DFT results

Within r2SCAN meta-GGA, HfNi2Si3 [I4/mmm, tetragonal] is found to have a net magnetic moment of 0.00 μB per atom. Within r2SCAN meta-GGA, Mg2Pd5Te [Pbam, orthorhombic] is found to have a bulk modulus of 125 GPa. Within HSE06 hybrid DFT, Cd3HgO4 [Pmn21, orthorhombic] is found to have a calculated least direct gap of 0.60 eV. Within r2SCAN meta-GGA, an interstitial Cl atom in NbPd4Pt4 [I4/mmm, tetragonal] is found to have a binding energy of one added Cl atom of -4.51 eV, a volume that one added Cl atom takes up of 26.4 Å³ and a change of the cell's net moment with one Cl atom added of 0.00 μB. Within r2SCAN meta-GGA, the (20-21) surface of GaGeTi6 [P-6m2, hexagonal] is found to have a surface energy of 1.97 J/m². The (100) surface of antiperovskite CCo3Zn was studied in r2SCAN meta-GGA, where its adsorption energy of whole NH3 in r2SCAN equals -1.06 eV. Within r2SCAN meta-GGA, Pd7Rh [R-3m, rhombohedral] is found to have a net magnetic moment of 0.54 μB per atom. The (10-17) surface of O2RbY [R-3m, rhombohedral] was studied in r2SCAN+rVV10, where its surface energy equals 0.81 J/m². In6Sc5 [P4/mmm, tetragonal] was studied in GGA-PBEsol, where its formation energy equals -0.45 eV per atom. Within r2SCAN+rVV10, CaTl2 [P63/mmc, hexagonal] is found to have a calculated band gap of 0.00 eV. Interstitial P in CaGeO3 perovskite [Pnma] was studied in r2SCAN, against HSE06's band edges, where its defect's donor level, below the conduction-band bottom equals 0.11 eV, its defect's acceptor level, above the valence-band top equals 3.77 eV and its defect's deepest level, from the nearer band edge equals 1.82 eV. Ga2O8V3 [Cmce, orthorhombic] was studied in r2SCAN+rVV10, where its formation energy equals -2.46 eV per atom. Within r2SCAN+rVV10, Ca2P2Se6 [P21/c, monoclinic] is found to have a calculated band gap of 2.55 eV. Within r2SCAN+rVV10, PbS8Zr4 [R-3m, rhombohedral] is found to have a density of 4.30 g/cm³, an energy above competing phases of 39 meV/atom, a cohesive energy of 5.60 eV/atom and a states at Fermi level of 0.40 per eV per atom. Within r2SCAN with the RPA's correction, a neutral vacant Pd site in Pd2Zn [I4/mmm, tetragonal] is found to have an energy of a vacancy of Pd with the RPA's correction of 1.61 eV. Within r2SCAN meta-GGA, AsHfSe [Immm, orthorhombic] is found to have an energy of the cheapest swap of two unlike atoms of 4.12 eV. B144Mg15N16Sn [R3m, rhombohedral] was studied in r2SCAN meta-GGA, where its formation energy equals -0.41 eV per atom. Within r2SCAN+rVV10, Bi3InS6 [P21/m, monoclinic] is found to have a density of 6.12 g/cm³ and a cohesive energy of 3.37 eV/atom. The (010) surface of barium dititanate [C2, monoclinic] was studied in r2SCAN meta-GGA, where its surface energy equals 0.94 J/m². Within r2SCAN meta-GGA, BCu2GaS4 [I-4, tetragonal] is found to have a formation energy of -0.57 eV per atom. Within r2SCAN meta-GGA, Al4C5Hf2 [R-3m, rhombohedral] is found to have a volume of 11.8 Å³ per atom. Within HSE06 hybrid DFT, pyroxene-type BiGaO3 is found to have a calculated least direct gap of 3.15 eV. Within r2SCAN meta-GGA, the (012) surface of NiPZr2 [P21/m, monoclinic] is found to have an adsorption energy of COOH by r2SCAN of -2.50 eV, an adsorption energy of HCOO by r2SCAN of -3.22 eV and an adsorption energy of COOH less that of HCOO by r2SCAN of 0.715 eV. Within r2SCAN+U, sodium iron trifluoride [Cmcm, orthorhombic] is found to have a largest atomic moment of 3.47 μB, a magnetisation of 0.00 T and a lead of parallel spins over the best other order of -9 meV per magnetic atom. In the lab, NaFeF3 (Pnma) shows an ordered moment of 4.246 μB (for Fe, 2 K, neutron powder diffraction).